Formula	Symmetry	Case	Method	Result	experiment
tetragonal Al₄Si	I4/m, #87	-	BLYP	DOS within ~0.2 eV of EF 0.411 states/eV per atom	-
monoclinic VAl	P2₁/m, #11	-	LDA	cell volume per atom 13.6 Å³ per atom	-
trigonal RbLiGeF₆	P312, #149	-	PET-MAD-S 1.6 (machine-learned potential)	cell volume per atom 15.4 Å³ per atom	-
wurtzite zinc sulphide	P6₃mc, #186	at a pressure of 6 GPa	PBEsol	cell volume per atom 18.0 Å³ per atom	ZnS (P63mc) at ambient pressure: volume 19.81 Å³/atom (diffraction)
10H-silicon carbide	P3m1, #156	+1% uniaxial deformation along [0001]	Tersoff (force field)	E(ε) − E(0) 1.692 meV atom⁻¹; longitudinal stress in uniaxial tension (+) or compression (−) 5.215 GPa	-
orthorhombic AgYGaSn	Pmmm, #47	-	PBEsol	bulk modulus B0 80 GPa	-
monoclinic BiSb₃S₄F₄	Pm, #6	-	r2SCAN+D3(BJ)	cell volume per atom 18.7 Å³ per atom	-
tetragonal LuAgOSe	P4/nmm, #129	-	HSE06	density 8.778 g/cc; mean distance to the closest neighbouring atom 2.495 angstrom; a-axis lattice constant 3.905 angstrom; c 9.372 angstrom; average distance from the Lu site to its 4 nearest neighbors 2.221 angstrom	-
tetragonal Cs₂AuH₅	I4mm, #107	-	MGGAC	effective mass of electrons 0.83 m0	-
tetragonal MoRuAg	I4mm, #107	-	HSE12s	Debye temperature derived from elastic moduli 361.8 K	-
rhombohedral Al₂B₄N₅P	R3, #146	-	PBEsol	Debye temperature derived from elastic moduli 1020 K	-
AlNi2In	P63/mmc	-	LDA	DOS within ~0.2 eV of EF 0.437 states/eV per atom	-